Calculated properties

Crystal; Space group; Case; Theory; Remark; Result; experimental value
Fe3Co2Al (110); P4/mmm, No. 123; t_film = 5.9 Å; DFT (r2SCAN); -; "mean density of states in a window of roughly ±0.2 eV centred on E_F 0.723 states/eV per atom; spin polarization near E_F -41.19 %; highest spin magnetic moment among all atomic sites 3.115 μB"; -
HfCoNiSi2; C2/m; (010) surface, 7.4 Å film; WC; -; mean density of states in a window of roughly ±0.2 eV centred on E_F 0.999 states/eV per atom; -
Zr2Fe; I4/mcm; -; DFT-LDA; -; mean density of states in a window of roughly ±0.2 eV centred on E_F 0.978 states/eV per atom; -
3R-tantalum diselenide; -; freestanding sheet, 4-layer stack; PBE+D3(BJ); -; mean density of states in a window of roughly ±0.2 eV centred on E_F 0.779 states/eV per atom; -
CoNiGe2; Pmn21, No. 31; -; DFT (PBE); -; mean density of states in a window of roughly ±0.2 eV centred on E_F 0.396 states/eV per atom; -
C38-type manganese aluminum germanide; -; -; DFT (PBEsol); -; "mean density of states in a window of roughly ±0.2 eV centred on E_F 0.564 states/eV per atom; spin polarization near E_F -37.52 %; highest spin magnetic moment among all atomic sites 1.808 μB"; ordered moment 1.4 μB (powder, for Mn, neutron diffraction)
W4Mo (100); C2/m, No. 12; t_film = 19.3 Å; r2SCAN+rVV10; -; mean density of states in a window of roughly ±0.2 eV centred on E_F 0.547 states/eV per atom; -
TiFe; Pm-3m; (110) surface, 12.4 Å film; WC; -; mean density of states in a window of roughly ±0.2 eV centred on E_F 0.721 states/eV per atom; -
CoPd; -; thin (100)-oriented layer, film thickness ~8 Å, {110}-oriented with respect to the parent cubic axes, Ni in place of the outermost Pd; DFT (PBEsol); -; "mean density of states in a window of roughly ±0.2 eV centred on E_F 1.250 states/eV per atom; spin polarization near E_F -75.78 %; highest spin magnetic moment among all atomic sites 1.998 μB"; -
C54 TiGe2; Fddd; (001) surface, 10.9 Å film; vdW-DF-cx; -; mean density of states in a window of roughly ±0.2 eV centred on E_F 0.723 states/eV per atom; -
Ba2IrO4; I4/mmm; (001) surface, 19.6 Å film; DFT (r2SCAN); -; mean density of states in a window of roughly ±0.2 eV centred on E_F 0.468 states/eV per atom; -
Cu (copper); Fm-3m, No. 225; (001) surface plane, t_film = 10.7 Å; DFT-LDA; doubtful; mean density of states in a window of roughly ±0.2 eV centred on E_F 0.329 states/eV per atom; -
Ta (tantalum metal); Im-3m, No. 229; (110) surface plane, t_film = 18.8 Å; DFT (PBE); -; mean density of states in a window of roughly ±0.2 eV centred on E_F 1.359 states/eV per atom; -
Co; Fm-3m; (111) surface, 8.0 Å film; DFT (PBE); -; "mean density of states in a window of roughly ±0.2 eV centred on E_F 0.748 states/eV per atom; spin polarization near E_F -59.99 %; highest spin magnetic moment among all atomic sites 1.757 μB"; -
β-LiAg (110); Pm-3m, No. 221; t_film = 6.7 Å; DFT-LDA; doubtful; mean density of states in a window of roughly ±0.2 eV centred on E_F 0.300 states/eV per atom; -
Ni2InSb; Pmn21; -; DFT (PBEsol); -; mean density of states in a window of roughly ±0.2 eV centred on E_F 0.381 states/eV per atom; -